Computed values

Task: estimate the r2SCAN+U, scaled to measurement result for tetragonal Zn13Sb2O16F4 in I-4 (ion: Mn2+).
Answer: energy of Mn²⁺'s emission from r2SCAN+U 2.36 eV

Q: What does r2SCAN-L give for orthorhombic Al4GaRu4Ge in Pmma?
A: The volume is 13.8 Å³/atom.

Task: estimate the r2SCAN result for monoclinic PdNi2Ta in P21/m.
Answer: shear modulus 82 GPa and Young's modulus 220 GPa

Task: estimate the r2SCAN+U result for Rb2NaCeF6 in Fm-3m.
Answer: formation energy -3.53 eV/atom

Q: What does the study of doping limits (r2SCAN+rVV10, against HSE06's band edges) give for orthorhombic Os2RuTe6 in Pbca?
A: The p-type doping limit above the valence-band top is -0.07 eV and the n-type doping limit below the conduction-band bottom is -1.22 eV.

Task: estimate the r2SCAN result for monoclinic OsCuO4 in P2/c.
Answer: formation energy -0.96 eV/atom

Q: What does r2SCAN give for the (101) surface of monoclinic Ta3TiLiN5 in C2/m?
A: The work function is 4.27 eV.

Task: estimate the r2SCAN+D4 result for GeSi4As in I41/a.
Answer: formation energy -0.01 eV/atom

Q: What does r2SCAN give for orthorhombic Au2Pt3 in Cmcm?
A: The net magnetic moment is 0.00 μB/atom.

Task: estimate the r2SCAN+rVV10 result for the (110) surface of Al5As3S3 in Pmc21.
Answer: surface energy 0.71 J/m2

Task: estimate the HSE06 result for triclinic Hf7TeO16 in P1.
Answer: calculated band gap with spin-orbit coupling 4.15 eV

Task: estimate the r2SCAN result for rhombohedral Ti3NaC2O2 in R-3m.
Answer: density 4.48 g/cm³, energy above competing phases -14 meV/atom, cohesive energy 6.41 eV/atom and states at Fermi level 0.14 per eV per atom

Task: estimate the r2SCAN result for tetragonal Na2Th8C5N18 in I4/mmm.
Answer: net magnetic moment 0.00 μB/atom

Task: estimate the PBEsol result for orthorhombic IrNiMg in Cmcm.
Answer: net magnetic moment 0.00 μB/atom

Task: estimate the r2SCAN result for tetragonal Pd5YSi in P4/mmm.
Answer: volume 16.3 Å³/atom

Q: What does r2SCAN give for a neutral N vacancy in Mn4AlN5 in R-3m (N-rich)?
A: The formation energy is 0.67 eV.

Task: estimate the r2SCAN result for tetragonal FePrB4 in I4/mmm.
Answer: bulk modulus 176 GPa

Task: estimate the r2SCAN+U+rVV10 result for monoclinic MoWO6 in P21.
Answer: formation energy -2.04 eV/atom

Task: estimate the r2SCAN result for Ta2CdC in P-3m1.
Answer: bulk modulus 173 GPa

Task: estimate the r2SCAN result for the (102) surface of orthorhombic Cu2BaSi in Pmmn.
Answer: surface energy 0.85 J/m2

Q: What does r2SCANh give for pyrite-type CdSe2?
A: The calculated band gap is 1.57 eV.

Task: estimate the r2SCAN+rVV10 result for monoclinic AlIn6As7 in Cm.
Answer: density 5.40 g/cm³, energy above competing phases 5 meV/atom and cohesive energy 3.32 eV/atom

Task: estimate the r2SCAN result for Mg9PdSi10P20 in I-4.
Answer: formation energy -0.47 eV/atom

Task: estimate the r2SCAN+rVV10 result for monoclinic AlCs3P2 in C2/m.
Answer: density 3.55 g/cm³, energy above competing phases 53 meV/atom and cohesive energy 2.79 eV/atom

Q: What does r2SCAN give for rhombohedral NiLaO3?
A: The largest atomic moment is 0.98 μB, the magnetisation is 0.21 T, the size of the spin polarisation at Fermi level is 100 % and the lead of parallel spins over the best other order is 12 meV per magnetic atom.

Q: What does r2SCAN give for tetragonal Sn2Zn2Ir12Sc4Cs in I4/mmm?
A: The shear modulus is 56 GPa and the Young's modulus is 139 GPa.

Measurements on HfO2 (P21/c) find a shear modulus of 109.2 GPa (powder, sonic resonance at room temperature). Measurements on HfO2 (monoclinic, P21/c) find a Young's modulus of 240 GPa (298 K).
Q: What does r2SCAN give for orthorhombic HfO2 in Pbca?
A: The shear modulus is 81 GPa and the Young's modulus is 213 GPa.

Task: estimate the HSE06 result for triclinic W3TeO12 in P1.
Answer: calculated band gap 3.33 eV

Q: What does r2SCAN give for a dilute Cu solute in rock-salt ZrC in Fm-3m?
A: The change of volume by one atom of Cu is 9.8 Å³ and the excess of the heat at saturation over that from the element is 0.03 eV.

Task: estimate the r2SCAN result for orthorhombic Ta2LaNaO7 in Cmc21.
Answer: formation energy -3.23 eV/atom

Q: What does r2SCAN give for the (10-10) surface of hexagonal Al3PtNi2La3 in P-62m (no spin)?
A: The surface energy is 1.14 J/m2.

Q: What does r2SCAN give for the (100) surface of Zn2Ge3O8 in C2/c?
A: The surface energy is 1.19 J/m2.